DFT results

As measured, LiAg (Pm-3m) has a volume of 15.90 Å³/atom (diffraction). With PW91, we obtain for CsCl-type LiAg a volume of 15.9 Å³ per atom.
In the lab, In6S7 (P21/m) shows a volume of 22.86 Å³/atom (diffraction). With PET-OMAD-S (machine-learned potential), we obtain for In6S7 (space group P21/m) a volume of 22.6 Å³ per atom.
With PBE+D3(BJ), we obtain for In2Ga2S3Se (space group P3m1) (+0.5% biaxial strain in the (0001) plane) a volume of 24.7 Å³ per atom.
With PBE+U, we obtain for Rb2Mn2Ge2O7 (space group P-31m, no. 162) a volume of 14.1 Å³ per atom.
Calculations on WSnSe4 (space group P-6m2, no. 187) (-1.2% equibiaxial strain in (0001)) with rev-vdW-DF2 yield a volume of 22.8 Å³ per atom.
With WC, we obtain for ordered Ta0.5Nb0.5P (space group Imm2, no. 44) (uniaxially strained by +1.5% along [010]) a volume of 15.7 Å³ per atom.
Calculations on TiMoN2 (space group Pmma) with GGA-PBEsol yield a volume of 9.6 Å³ per atom.
With MACE-MPA-0 (machine-learned potential), we obtain for In3Na5O4 (space group Pmm2, no. 25) (uniaxially strained by -1% along [010]) a volume of 18.2 Å³ per atom.
Calculations on SnGeSiO6 (space group P2, no. 3) with MACE-MPA-0 (machine-learned potential) yield a volume of 17.6 Å³ per atom.
Calculations on RuPdTi2Ge4 (space group Pm) with GGA-PBE yield a volume of 16.7 Å³ per atom.
Calculations on NaTlZn2F6 (space group Pmm2) (at 7.5 GPa) with SevenNet-0 (machine-learned potential) yield a volume of 12.9 Å³ per atom.
In experiments on SiO2 (P3221) at ambient pressure, the volume is 12.55 Å³/atom (diffraction). Calculations on SiO2 (silicon(IV) oxide) (space group I41/amd, no. 141) (pressurized to 1.5 GPa) with non-SCC DFTB (tight binding) yield a volume of 8.1 Å³ per atom.
Calculations on Ba2ZrSnO6 (space group P4/mmm, no. 123) (P4/mmm site ordering, fraction of unlike pairs = 33%) with rigid-ion Morse (force field) yield a volume of 14.4 Å³ per atom.
Calculations on MgZn2Se3 (space group P3m1, no. 156) with GGA-PBE yield a volume of 25.2 Å³ per atom.
Calculations on AlInGa2O6 (space group P-3m1) with MACE-MPA-0 (machine-learned potential) yield a volume of 11.0 Å³ per atom.
Calculations on CsSnClIBr (space group P4/mmm, no. 123) (uniaxially strained by +1.2% along [100]) with PET-OMAD-S (machine-learned potential) yield a volume of 39.4 Å³ per atom.
With rigid-ion Morse (force field), we obtain for ordered Mg0.75Zn0.25O (space group P3m1, no. 156) a volume of 12.0 Å³ per atom.
With GGA-PBE, we obtain for Li2Cd2NAs (space group R3m) (at 15 GPa) a volume of 14.5 Å³ per atom.
With rev-vdW-DF2, we obtain for B2NP (space group P-6m2, no. 187) (pressurized to 6 GPa) a volume of 11.5 Å³ per atom.
Calculations on Nb2Mo3 (space group I4/mmm, no. 139) with PET-MAD-S 1.6 (machine-learned potential) yield a volume of 16.6 Å³ per atom.
Calculations on TiMo (space group R-3m, no. 166) with MACE-MPA-0 (machine-learned potential) yield a volume of 16.1 Å³ per atom.
Calculations on BaCaHf2O6 (space group I-42m, no. 121) with SevenNet-0 (machine-learned potential) yield a volume of 14.0 Å³ per atom.
Calculations on ZrAgGe (space group I4/mmm, no. 139) with PET-OMat-S (machine-learned potential) yield a volume of 18.8 Å³ per atom.
Calculations on Ge7Se6Te (space group C2/m, no. 12) (pressurized to 4.5 GPa) with DFT-LDA yield a volume of 20.4 Å³ per atom.
With PET-OMat-S (machine-learned potential), we obtain for PtPd2Ni5Si8 (space group Pm, no. 6) (-1.5% equibiaxial strain in (100)) a volume of 13.1 Å³ per atom.
With PET-MAD-S 1.6 (machine-learned potential), we obtain for TiSn3O8 (space group Immm, no. 71) (uniaxially strained by -4.5% along [100]) a volume of 11.5 Å³ per atom.
With GGA-PBE, we obtain for Sr3FeWO7 (space group I4mm, no. 107) a volume of 13.8 Å³ per atom.
Calculations on Ga3P2As (space group P3m1, no. 156) (uniaxially strained by +0.75% along [0001]) with GFN1-xTB (tight binding) yield a volume of 23.1 Å³ per atom.
As measured, unstrained NaBr (Fm-3m) has a volume of 26.65 Å³/atom (305 K, diffraction). With PBE+SOC, we obtain for rock-salt NaBr (space group Fm-3m) (+1.5% biaxial strain in the (111) plane) a volume of 27.9 Å³ per atom.
Calculations on ordered CdTe0.5Se0.5 (space group Cm, no. 8) (uniaxially strained by -1.5% along [010]) with r2SCAN meta-GGA yield a volume of 31.9 Å³ per atom.
When LiBr (Fm-3m) at ambient pressure is measured, the volume is 20.81 Å³/atom (diffraction). With GGA-PBEsol, we obtain for rock-salt LiBr (space group Fm-3m) (at 15 GPa) a volume of 15.0 Å³ per atom.
Calculations on In3AlAs4 (space group P3m1) with PET-OMAD-S (machine-learned potential) yield a volume of 26.9 Å³ per atom.